DFT results

With LDA, we obtain for Co1 Fe3 S6 (No. 148) a net magnetization of 0.2 μ_B/atom.

With HSE06, we obtain for ordered In₀.₈Ga₀.₂P₀.₈As₀.₂ (No. 160) (using the In₄GaP₄Sb cell parameters) a calculated VBM–CBM gap of 0.7 eV.

With AM05, we obtain for Au1 Bi1 Ca1 (No. 194) a cell volume per atom of 27 Å³ per atom. Experiment gives Au1 Bi1 Ca1 (F-43m) a volume of 26.80 Å³/atom (diffraction).

Calculations on Ba2CoAl (R3m) with r²SCAN yield a K_0 of 16 GPa.